compound	symmetry	theory	ΔH$_f$ [eV/atom]	measured
monoclinic lithium zirconium oxide	-	PBE0	-2.9	formation enthalpy -1760.2 kJ/mol (298.15 K)
half-Heusler ZrNiSn	F-43m	vdW-DF-cx	-0.7	-
B2 LuIr	-	PET-MAD (a learned potential that was trained on r2SCAN), at its own relaxed structure and not DFT's	-1.0	formation enthalpy -171 kJ/mol (298 K, high temperature calorimetry)
orthorhombic dicalcium cuprate	#71	PBE+D3	-2.3	-
A15 V$_3$Ge	#223	PBE+D3	-0.4	formation enthalpy -141.2 kJ/mol (cubic, 298 K)
tetragonal V$_5$Ge$_3$	#140	optB88-vdW	-0.3	formation enthalpy -331.8 kJ/mol (tetragonal, 298 K)
hexagonal vanadium disilicide	-	revPBE+D3	-0.7	formation enthalpy -30 kcal/mol (298 K)
cubic trisilver phosphate	-	PBE+D3	-1.0	formation enthalpy -990 kJ/mol (cubic, 298 K)
cubic CeIn$_3$	#221	PET-OMATPES (a learned potential that was trained on r2SCAN), at its own relaxed structure and not DFT's	-0.6	formation enthalpy -47.88 kcal/mol (AuCu3 type, 298 K, DTA)
Sr2YbNbO6	P21/c	r2SCAN+D4	-3.3	-
orthorhombic PbVO$_3$Cl	#62	revTPSS	-1.9	-
tetragonal NaAlGe	#129	OFR2	-0.2	-
orthorhombic nickelous sulfate	#63	rVV10	-1.2	formation enthalpy -872.9 kJ/mol, or -1.508 eV/atom (298.15 K)
marcasite-type FeSe2	Pnnm	MS2	-0.5	formation enthalpy -108.7 kJ/mol (powder, 298.15 K, assessed thermochemical data)
monoclinic dipotassium trimolybdate	#15	BLYP	-2.2	-
monoclinic KAsSe$_2$	#9	B3LYP	-0.7	-
tetragonal dicobalt boride	#140	MACE-MPA-0 (a learned potential that was trained on PBE), at its own relaxed structure and not DFT's	-0.3	-
1T-platinum disulphide	#164	optB86b-vdW	-0.4	formation enthalpy -26.7 kcal/mol (CdI2 type, 298 K)
Cd4P2I3	Pbca	r2SCAN	-0.5	-
ThRh3	Pm-3m	LDA	-0.7	formation enthalpy -321.7 kJ/mol (cubic, 298 K)
monoclinic HfB$_2$O$_5$	#14	r2SCAN+D3	-3.1	-
monoclinic caesium bismuth telluride	#12	HSEsol	-0.4	-
nickelphosphide (trinickel phosphide)	-	B3LYP	-0.4	formation enthalpy -202.5 kJ/mol (Fe3P type, from red phosphorus)
rhombohedral AgAsSe$_2$	#166	vdW-DF3-opt2	-0.1	AgAsSe2 (phase not stated): formation enthalpy -54.4 kJ/mol (298 K, EMF)